Task: estimate the revTPSS result for monoclinic AlTeS in P21/c (in the InTeS lattice).
Answer: calculated electronic band gap 0.00 eV

Q: What does mTASK give for In2Al4PSb5 in Cm (-3.6% biaxial strain in the (001) plane, other dimensions held)?
A: The calculated electronic band gap is 1.41 eV.

Q: What does GW (G₀W₀@PBEsol) give for orthorhombic RbHg2InTe4 in I222?
A: The calculated electronic band gap is 2.12 eV.

Q: What does PBEsol0 give for cubic NaAg3HfTe4 in P-43m (under uniaxial strain of +1.6% in the [001] direction)?
A: The calculated electronic band gap is 2.93 eV.

Q: What does HSE06 give for hexagonal CdO (cadmium(II) oxide) in P63mc?
A: The calculated electronic band gap is 1.04 eV.
In the lab, CdO (Fm-3m) shows an optical gap of 2.1 eV (mostly optical data, may exceed electronic gap).

Q: What does r2SCAN give for monoclinic C5H8F4N2O in C2/c?
A: The calculated electronic band gap is 4.79 eV.

Task: estimate the AM05 result for CaMgPb2P4 in I-42m.
Answer: calculated electronic band gap 0.00 eV

Q: What does r2SCAN+rVV10 give for trigonal WSn3S2Se6 in P3m1?
A: The calculated electronic band gap is 0.00 eV.

Q: What does WC give for rhombohedral ScIn3S6 in R-3 ((10-10)-plane biaxial strain: +1%)?
A: The calculated electronic band gap is 0.90 eV.

Q: What does r2SCAN give for hexagonal Y3PdIn5 in P-62m (under uniaxial strain of +0.75% in the [1-100] direction)?
A: The calculated electronic band gap is 0.00 eV.

Q: What does GW (G₀W₀@PBEsol) give for monoclinic C5H12N2S in P21/c (at 0.5 gigapascals)?
A: The calculated electronic band gap is 6.39 eV.

Task: estimate the HSE06@PBE result for chalcopyrite lithium indium telluride.
Answer: calculated electronic band gap 2.21 eV
Measurements on it find a band gap of 1.46 eV (chalcopyrite).

Q: What does PBEsol give for Ag2CdSnSe2Te2 in Aem2?
A: The calculated electronic band gap is 0.00 eV.

Task: estimate the HSE06 result for cubic MgLa3O in Pm-3m (at 1 gigapascals).
Answer: calculated electronic band gap 0.00 eV

Task: estimate the r2SCAN result for LaCoGe in P4/nmm (-0.75% biaxial strain in the (001) plane) (remark: doubtful: it relaxed to a cell whose proportions differ from the given one's by over 8%).
Answer: calculated electronic band gap 0.00 eV

Q: What does HSE06 give for wolframite-type nickel molybdate in P2/c (parallel spins)?
A: The calculated electronic band gap is 2.50 eV.
Experimentally, NiMoO4 (P2/c) has a band gap of 1.7 eV (polycrystal, 295 K, optical reflectance edge).

Task: estimate the HSE12s result for monoclinic Pt3Ag2Cu2 in C2/m.
Answer: calculated electronic band gap 0.00 eV

Q: What does HSE06 give for cubic K2ZrTaC6 in Fm-3m?
A: The calculated electronic band gap is 0.00 eV.

Q: What does PBEsol+DMFT give for Cs2MnF5 in P4/mmm (+0.5% biaxial strain in the (001) plane) (remark: not the ground state; doubtful: the differences between the cells may be largely numerical noise or rounding)?
A: The calculated electronic band gap is 2.64 eV.

Q: What does r2SCAN+rVV10 give for monoclinic YAlCl6 in C2 ((001)-plane biaxial strain: -1%)?
A: The calculated electronic band gap is 5.13 eV.

Q: What does HSE06 give for orthorhombic Ti3Bi2Sb in Cmcm?
A: The calculated electronic band gap is 0.00 eV.

Q: What does M11 give for monoclinic LiAgHgSiSe4 in Pc?
A: The calculated electronic band gap is 6.01 eV.

Task: estimate the HISS result for orthorhombic Co2InAg3Cu4 in Amm2.
Answer: calculated electronic band gap 0.00 eV

Task: estimate the AM05 result for AgMnSnSe4 in Imma.
Answer: calculated electronic band gap 0.00 eV